Calculated properties

At the DFT (LDA) level, Sb4Te3SeBr4 [P3m1] shows an electron effective mass of 0.25 electron masses. At the DFT (r2SCAN) level, a neutral Zr vacancy in ZrNi5Al4 [P4/mmm] (40-atom cell) (remark: doubtful: the result may have an error that comes from the set-up or the analysis) shows a mean outward shift of the defect site's first shell of neighbours of -0.018 Å. At the hybrid DFT (HSE06) level, Y3AsP2O12 [C222] shows a formation energy of -2.83 eV per atom. According to WC, a substitutional Re impurity at the Sn site in L12 SnPt3 (1 in 8) (remark: doubtful) has a net spin moment of the cell of 2.026 μB. According to DFT (r2SCAN), Bi3YC6N12 [R3] has an energy of mixing from Y2C3N6 and Bi2C3N6 in the R-3c structure of -1.345 meV/atom. According to MACE-MPA-0 (machine-learned potential), the (10-10) surface of ScHf2Rh4Zn [R-3m] (5.2 Å film) has a surface energy of 1.72 J/m². According to hybrid DFT (HSE06), a neutral vacancy on the Sc sublattice (site 2 of 2) in TaSc2LiO6 [R3] (70-atom cell, from the pure elements) has a formation energy of 14.51 eV. According to DFT (LDA), Pt substituting for Ag (next to 5 Ag, 4 Sc and 1 Ti) in ScTiAg4 [P4/mmm] (1 in 16) has a density of states within about 0.4 eV of the Fermi level of 0.586 states/eV per atom, a spin polarisation near the Fermi level of 8.38 %, a net spin moment of the cell of 1.817 μB and a largest spin moment on one atom of 0.392 μB. At the DFT (LDA) level, Ga3N2P [P3m1] shows a density of states within about 0.2 eV of the Fermi level of 0.067 states/eV per atom. At the HSE12 level, TlAlPo2 [I4/mcm] shows a calculated smallest direct gap of 0.558 eV. At the SG4 level, a substitutional Si impurity at the C site (site 4 of 4) in ordered Ta0.875Nb0.125C [P2/m] (1 in 16) shows a density of states within about 0.4 eV of the Fermi level of 0.317 states/eV per atom. At the DFT (r2SCAN) level, a substitutional vanadium impurity at the Ti site (6-fold site) in NiTi3Ge2Si2 [Pm] (1 in 12) shows a density of states within about 0.4 eV of the Fermi level of 0.541 states/eV per atom. According to rVV10, SnAl5Cu3Ag6 [Fmm2] has a density of 7.090 g/cm³, a mean distance to the nearest neighbour of 2.774 Å, a lattice constant a of 4.152 Å, a lattice constant b of 12.47 Å, a lattice constant c of 19.75 Å and a mean distance from Sn to its 8 nearest neighbours of 3.011 Å. At the PET-OMat-S (machine-learned potential) level, tetragonal CsAuBr3 perovskite [I4/mmm] shows a volume of 37.5 Å³ per atom. At the BLYP level, the Zn5Cu4Ba2 (001) surface [C2/m] (18.7 Å film) (remark: doubtful: it includes the strain energy of another functional's geometry) shows a surface energy of 0.66 J/m². According to hybrid DFT (HSE06), the NiScLaP2 (10-10) surface [P6_3mc] (6.9 Å film) (remark: doubtful: it includes the strain energy of another functional's geometry) has a surface energy of 1.69 J/m². According to DFT (LDA), Sn substituting for Ga (next to 4 As) in Ga3Al3P4As2 [P-4m2] (1 in 12) (remark: doubtful: it includes the strain energy of another functional's geometry) has a substitution energy of 1.51 eV. At the MACE-MPA-0 (machine-learned potential) level, Sn2MnZr3Hf3 [P-62m] shows an elastic constant C44 of 68.52 GPa and a Poisson's ratio (Hill average) of 0.302. According to DFT (r2SCAN), a neutral vacancy on the N sublattice (next to 3 Ta, 1 Ti and 2 Zr) in Ta2TiZrN4 [Pmm2] (32-atom cell) has a density of states within about 0.4 eV of the Fermi level of 0.361 states/eV per atom. At the DFT (LDA) level, fct PtCo shows a density of states within about 0.4 eV of the Fermi level of 1.261 states/eV per atom, a spin polarisation near the Fermi level of -53.29 % and a largest spin moment on one atom of 1.811 μB. Measurements on PtCo (P4/mmm) find an ordered moment of 1.7 μB (for Co, on a powder). At the PET-OMat-S (machine-learned potential) level, Ni2PdCo2 [I4/mmm] shows a formation energy of 0.04 eV per atom. According to hybrid DFT (HSE06), VTiMnSe4 [P1] has a calculated widest gap near the Fermi level of 0.908 eV, a calculated gap between filled and empty levels of 0.908 eV and a largest spin moment on one atom of 4.516 μB. According to DFT (r2SCAN), a substitutional As impurity at the P site (next to 6 Rh and 3 Ti) in RhTiP [P31m] (1 in 9) has a lattice constant a of 6.270 Å, a lattice constant c of 3.674 Å, a mean distance from the doped site to its 9 nearest neighbours of 2.544 Å and a change in volume per atom of 1.183 %. At the DFT (r2SCAN) level, a substitutional Ga impurity at the Mn site in CrMnF5 [C2/c] (1 in 4) shows a lattice constant a of 8.583 Å, a lattice constant b of 6.221 Å, a lattice constant c of 7.500 Å and a change in volume per atom of -0.089 %. According to MACE-MPA-0 (machine-learned potential), AgAl [P4/mmm] has a formation energy of -0.02 eV per atom. At the DFT (PBEsol) level, the Ti2GeN (11-20) surface [R-3m] (7.5 Å film) shows a surface energy of 2.03 J/m². According to v2-sregTM, Mg3HgS4 [Pmn21] has a calculated widest gap near the Fermi level of 2.438 eV and a calculated gap between filled and empty levels of 2.438 eV. According to DFT (PBEsol), the Sc2BaS3 (11-20) surface [P-3m1] (5.7 Å film) has a density of states within about 0.2 eV of the Fermi level of 0.435 states/eV per atom. At the hybrid DFT (HSE06) level, CdZn2STe2 [P3m1] shows a volume of 27.8 Å³ per atom. At the DFT (r2SCAN) level, Li3Ba3SbBi2 [P-62m] shows a bulk modulus of 29 GPa. According to hybrid DFT (HSE06), rock-salt indium arsenide [Fm-3m] (remark: doubtful) has a density of states within about 0.4 eV of the Fermi level of 0.478 states/eV per atom. According to hybrid DFT (HSE06), the In8Au (110) surface [I4/mmm] (13.9 Å film) has a work function of 4.12 eV.